Computed values

When N₂PbTi [P3m1, No. 156] is calculated with PBE+D3(BJ), the unit-cell edge length a is 3.334 Å, the c-axis lattice parameter is 7.091 Å, the crystallographic density Dx is 6.888 g/cm^3 and the nearest-neighbor distance averaged over all atoms is 2.014 Å. When NbO₈TaV₂ [Immm, No. 71] (+0.8% [001] uniaxial strain) is calculated with GGA-PBE, the unit-cell edge length a is 6.023 Å, the lattice parameter b is 6.622 Å, the c-axis lattice parameter is 6.787 Å, the crystallographic density Dx is 6.180 g/cm^3, the nearest-neighbor distance averaged over all atoms is 2.000 Å and the shortest V nearest-neighbour distance is 1.989 Å. We ran r²SCAN on CGe₇ [P3m1, No. 156] (under biaxial strain of -0.8% in the (0001) plane) and found that its unit-cell edge length a is 3.795 Å, its c-axis lattice parameter is 12.71 Å, its crystallographic density Dx is 5.448 g/cm^3, its nearest-neighbor distance averaged over all atoms is 2.273 Å, its shortest C nearest-neighbour distance is 2.013 Å and its maximum first-shell bond length around carbon is 2.265 Å. We ran PBE+U on CrF₃LiO [P2₁, No. 4] and found that its unit-cell edge length a is 5.173 Å, its lattice parameter b is 5.065 Å, its c-axis lattice parameter is 5.996 Å and its β (conventional cell) is 115.2 °. We ran PBE+U on BaFe₂O₉V₂ [Cmc2₁, No. 36] and found that its unit-cell edge length a is 24.33 Å, its lattice parameter b is 5.970 Å and its c-axis lattice parameter is 5.832 Å. We ran LDA on Pb (lead) [Fd3̄m, No. 227] (external pressure of 1.5 GPa) and found that its unit-cell edge length a is 6.708 Å, its crystallographic density Dx is 9.120 g/cm^3, its nearest-neighbor distance averaged over all atoms is 2.905 Å and its average Pb-site bond length (4 nearest neighbors) is 2.905 Å. Experiment gives Pb (Fm-3m) at ambient pressure a density of 11350 kg/m³ (293 K). When BiNiO₃ (bismuth nickelate) [R3c, No. 161] is calculated with GGA-PBEsol, the unit-cell edge length a is 5.424 Å, the c-axis lattice parameter is 13.07 Å, the crystallographic density Dx is 9.444 g/cm^3, the nearest-neighbor distance averaged over all atoms is 2.021 Å, the shortest Bi nearest-neighbour distance is 2.368 Å and the maximum first-shell bond length around bismuth is 2.392 Å. When Br₄PbSr [P4/nmm, No. 129] (external pressure of 2 GPa) is calculated with r²SCAN+D3(BJ), the unit-cell edge length a is 5.561 Å, the c-axis lattice parameter is 11.39 Å, the crystallographic density Dx is 5.793 g/cm^3, the nearest-neighbor distance averaged over all atoms is 2.971 Å, the shortest Pb nearest-neighbour distance is 2.817 Å and the maximum first-shell bond length around lead is 2.936 Å. When AlGa₃O₆ [Cm, No. 8] (under biaxial strain of -0.5% in the (001) plane) is calculated with GGA-PBEsol, the unit-cell edge length a is 12.09 Å, the lattice parameter b is 2.991 Å, the c-axis lattice parameter is 5.792 Å, the crystallographic density Dx is 5.426 g/cm^3, the nearest-neighbor distance averaged over all atoms is 1.854 Å and the shortest Ga nearest-neighbour distance is 1.833 Å. When Bi₄SeTe₂ [R3̄m, No. 166] (-0.8% [11̄00] uniaxial strain) is calculated with PBE+D3(BJ), the unit-cell edge length a is 4.363 Å, the c-axis lattice parameter is 41.04 Å, the crystallographic density Dx is 8.574 g/cm^3, the nearest-neighbor distance averaged over all atoms is 3.061 Å, the shortest Bi nearest-neighbour distance is 3.041 Å and the maximum first-shell bond length around bismuth is 3.090 Å. We ran GGA-PBE on Ba₂HfO₄ [I4/mmm, No. 139] (external pressure of 4 GPa) and found that its unit-cell edge length a is 4.149 Å, its c-axis lattice parameter is 13.45 Å, its crystallographic density Dx is 7.414 g/cm^3 and its nearest-neighbor distance averaged over all atoms is 2.243 Å. We ran r²SCAN on TiZn₈Zr₃ [R3m, No. 160] and found that its unit-cell edge length a is 5.148 Å, its c-axis lattice parameter is 25.23 Å, its crystallographic density Dx is 7.266 g/cm^3, its nearest-neighbor distance averaged over all atoms is 2.704 Å, its shortest Zr nearest-neighbour distance is 2.960 Å and its maximum first-shell bond length around zirconium is 3.183 Å. When rhombohedral bismuth ferrite (-1% [0001] uniaxial strain) is calculated with GGA-PBEsol, the unit-cell edge length a is 5.555 Å, the c-axis lattice parameter is 13.50 Å, the crystallographic density Dx is 8.642 g/cm^3, the nearest-neighbor distance averaged over all atoms is 2.012 Å, the shortest O nearest-neighbour distance is 1.937 Å and the maximum first-shell bond length around oxygen is 2.433 Å. Experiment gives unstrained BiFeO3 (R3c) a = 5.578, c = 13.865 Å (powder XRD) and a density of 8.38 g/cm³ (bulk). We ran GGA-PBE on HfZr4CN4 [R3m] (+3% biaxial strain in the (0001) plane) and found that its unit-cell edge length a is 3.360 Å, its c-axis lattice parameter is 39.05 Å, its crystallographic density Dx is 7.980 g/cm^3, its nearest-neighbor distance averaged over all atoms is 2.315 Å, its shortest Hf nearest-neighbour distance is 2.291 Å and its maximum first-shell bond length around hafnium is 2.294 Å. We ran LDA on MgHfBi2 [R-3m] and found that its unit-cell edge length a is 4.093 Å, its c-axis lattice parameter is 21.42 Å, its crystallographic density Dx is 9.948 g/cm^3 and its nearest-neighbor distance averaged over all atoms is 2.954 Å. When CoGe₄NiPd₂ [Pm, No. 6] (external pressure of 12 GPa) is calculated with LDA, the unit-cell edge length a is 5.424 Å, the lattice parameter b is 3.311 Å, the c-axis lattice parameter is 5.867 Å, the crystallographic density Dx is 9.786 g/cm^3, the nearest-neighbor distance averaged over all atoms is 2.330 Å and the shortest Co nearest-neighbour distance is 2.314 Å. When CrN₂Zr [P4/mmm, No. 123] is calculated with GGA-PBE, the unit-cell edge length a is 3.145 Å, the c-axis lattice parameter is 4.406 Å, the crystallographic density Dx is 6.525 g/cm^3 and the nearest-neighbor distance averaged over all atoms is 2.203 Å. We ran GGA-PBEsol on LiNaO₆Ta₂ [R3, No. 146] (+3% [11̄00] uniaxial strain) and found that its unit-cell edge length a is 5.462 Å, its c-axis lattice parameter is 13.64 Å, its crystallographic density Dx is 7.014 g/cm^3, its nearest-neighbor distance averaged over all atoms is 1.994 Å, its shortest O nearest-neighbour distance is 1.925 Å and its maximum first-shell bond length around oxygen is 2.370 Å. We ran GGA-PBE on CoGePtSi [Pm, No. 6] (under biaxial strain of -1.5% in the (001) plane) and found that its unit-cell edge length a is 5.286 Å, its lattice parameter b is 3.476 Å, its c-axis lattice parameter is 6.154 Å, its crystallographic density Dx is 10.42 g/cm^3, its nearest-neighbor distance averaged over all atoms is 2.375 Å and its shortest Ge nearest-neighbour distance is 2.375 Å. We ran GGA-PBEsol on AsAl2BN4 [Cm] (at 4 GPa) and found that its unit-cell edge length a is 10.81 Å, its lattice parameter b is 2.825 Å, its c-axis lattice parameter is 4.863 Å, its crystallographic density Dx is 4.391 g/cm^3, its nearest-neighbor distance averaged over all atoms is 1.753 Å and its shortest Al nearest-neighbour distance is 1.846 Å. When Se₇TeW₄ [P3m1, No. 156] is calculated with PBE+D3(BJ), the unit-cell edge length a is 3.307 Å, the c-axis lattice parameter is 25.82 Å, the crystallographic density Dx is 9.614 g/cm^3, the nearest-neighbor distance averaged over all atoms is 2.553 Å, the shortest Se nearest-neighbour distance is 2.533 Å and the maximum first-shell bond length around selenium is 2.541 Å. When ZrVMoSi6 [P2] (+1.6% biaxial strain in the (001) plane) is calculated with GGA-PBEsol, the unit-cell edge length a is 4.774 Å, the lattice parameter b is 6.602 Å, the c-axis lattice parameter is 4.709 Å, the crystallographic density Dx is 5.238 g/cm^3, the nearest-neighbor distance averaged over all atoms is 2.550 Å and the shortest Mo nearest-neighbour distance is 2.558 Å. When GaInSeTe [Ima2, No. 46] is calculated with r²SCAN, the unit-cell edge length a is 6.944 Å, the lattice parameter b is 7.995 Å, the c-axis lattice parameter is 8.387 Å, the crystallographic density Dx is 5.579 g/cm^3, the nearest-neighbor distance averaged over all atoms is 2.828 Å and the shortest Te nearest-neighbour distance is 2.833 Å. When AlFeLa₂O₆ [P4/mmm, No. 123] (external pressure of 20 GPa) is calculated with GGA-PBE, the unit-cell edge length a is 3.712 Å, the c-axis lattice parameter is 7.472 Å, the crystallographic density Dx is 7.364 g/cm^3, the nearest-neighbor distance averaged over all atoms is 2.005 Å, the shortest Al nearest-neighbour distance is 1.840 Å and the maximum first-shell bond length around aluminum is 1.856 Å. We ran PBE+U on Ag₃LuO₁₂V₄ [C2/m, No. 12] and found that its unit-cell edge length a is 10.55 Å, its lattice parameter b is 7.829 Å, its c-axis lattice parameter is 7.504 Å and its β (conventional cell) is 134.4 °. We ran GGA-PBEsol on B₂Co₃Pd [Fmm2, No. 42] and found that its unit-cell edge length a is 4.313 Å, its lattice parameter b is 7.196 Å, its c-axis lattice parameter is 7.108 Å, its crystallographic density Dx is 9.177 g/cm^3, its nearest-neighbor distance averaged over all atoms is 2.143 Å and its shortest Co nearest-neighbour distance is 2.125 Å. When HfSnS3Se [Cm] (+1% biaxial strain in the (001) plane) is calculated with PBE+D3(BJ), the unit-cell edge length a is 13.35 Å, the lattice parameter b is 3.701 Å, the c-axis lattice parameter is 6.427 Å, the crystallographic density Dx is 5.585 g/cm^3, the nearest-neighbor distance averaged over all atoms is 2.576 Å and the shortest S nearest-neighbour distance is 2.541 Å. We ran GGA-PBEsol on corundum vanadium sesquioxide and found that its unit-cell edge length a is 4.781 Å, its c-axis lattice parameter is 14.24 Å, its crystallographic density Dx is 5.297 g/cm^3, its nearest-neighbor distance averaged over all atoms is 1.949 Å, its shortest O nearest-neighbour distance is 1.949 Å and its maximum first-shell bond length around oxygen is 2.015 Å. Measurements on it find a = 4.952, c = 14.005 Å (corundum, 298 K) and a density of 4.87 g/cm³ (293 K). We ran PBE+U on Y3Fe5GeO14 [P3] and found that its unit-cell edge length a is 8.033 Å and its c-axis lattice parameter is 5.188 Å. We ran GGA-PBEsol on MgSi2 [R-3m] (+0.8% uniaxial strain along [0001]) and found that its unit-cell edge length a is 3.712 Å, its c-axis lattice parameter is 14.38 Å, its crystallographic density Dx is 2.335 g/cm^3, its nearest-neighbor distance averaged over all atoms is 2.535 Å, its shortest Si nearest-neighbour distance is 2.375 Å and its maximum first-shell bond length around silicon is 2.375 Å. We ran PBE+U on CaCr₂LaO₆ [Pc, No. 7] and found that its unit-cell edge length a is 5.453 Å, its lattice parameter b is 5.517 Å, its c-axis lattice parameter is 9.449 Å and its β (conventional cell) is 125.2 °. When AlN₆Sc₅ [C2/m, No. 12] (under biaxial strain of -1% in the (001) plane) is calculated with GGA-PBE, the unit-cell edge length a is 13.62 Å, the lattice parameter b is 3.121 Å, the c-axis lattice parameter is 6.319 Å, the crystallographic density Dx is 4.262 g/cm^3, the nearest-neighbor distance averaged over all atoms is 2.176 Å and the shortest N nearest-neighbour distance is 2.149 Å.